When Sr2YVO6 (Fm-3m, #225) is calculated with DFT-PBEsol, the volume is 13.2 A^3/atom. We ran DFT-PBE on Mg3CdZn2Se6 (P3m1) (+1.12% shear strain between [1-100] and [0001]) and found that its mean nearest-neighbor separation is 2.546 Å, its shortest Se nearest-neighbour distance is 2.483 Å and its d_max from Se to its first coordination shell is 2.671 Å. When YInN2 (P4/mmm, #123) (same cell size and shape as YScN2) is calculated with PET-OMat-S (machine-learned potential), the bulk modulus is 187 GPa. We ran MACE-MPA-0 (machine-learned potential) on V2TaAsS6 (Cm, #8) (remark: doubtful: it includes the strain energy of another functional's geometry) and found that its formation energy is -0.69 eV/atom. We ran DFT-PBE on PtCoGeSi (Pm, #6) and found that its formation energy is -0.45 eV/atom. We ran GFN1-xTB (tight binding) on Ag5Cl3I2 (Immm, #71) (+2% (001) biaxial strain) and found that its theoretical minimum direct band gap is 1.495 eV. We ran DFT-r2SCAN on TiZrN2 (P4/mmm, #123) (under an applied pressure of 4 GPa) and found that its electronic density of states near the Fermi level (within about 0.2 eV) is 0.405 states/eV per atom and its average Fermi velocity is 7.518 10⁵ m/s. When MnAg (Pm-3m, #221) is calculated with DFT-PBE (remark: not the ground state), the total magnetic moment per atom is 2.09 μ_B/atom. We ran WC on AlGa2N3 (P3m1, #156) (remark: doubtful: it includes the strain energy of another functional's geometry) and found that its formation energy is -1.06 eV/atom. When an ultrathin sheet of Cu2ReBr6 is calculated with DFT-r2SCAN, the total magnetic moment per atom is 0.33 μ_B/atom. We ran CHGNet 0.3.0 (machine-learned potential) on HfTiO4 (Pmn21, #31) (uniaxial strain ∥ [010]: -3%) and found that its volume is 17.5 A^3/atom. When Cr3P (I-42m, #121) (-3% (110) biaxial strain) is calculated with DFT-r2SCAN, the electronic density of states near the Fermi level (within about 0.4 eV) is 0.908 states/eV per atom. When CoZnO2 (R-3m) (started as C2/m) is calculated with DFT-PBE, the average Fermi velocity is 1.197 10⁵ m/s, the spin polarisation near the Fermi level is -99.84 %, the largest local magnetic moment (spin contribution) is 2.565 Bohr magnetons and the energy relative to the P3m1 phase is 110.2 meV/atom. We ran DFT-PBEsol on Ni2Cu3 (C2/m, #12) (remark: doubtful) and found that its electronic density of states near the Fermi level (within about 0.2 eV) is 0.720 states/eV per atom. We ran GFN1-xTB (tight binding) on HfTi3O8 (Cmmm) (-1% biaxial strain in the (001) plane) and found that its strain energy is 1.705 meV/atom and its avg. in-plane stress (+ = tension) is -2.842 GPa. When delta-AuSn (P63/mmc, #194) (uniaxial strain ∥ [1-100]: -1%) is calculated with DFT-PBE, the volume is 23.8 A^3/atom. When unstrained AuSn (P63/mmc) is measured, the volume is 22.35 Å³/atom (diffraction).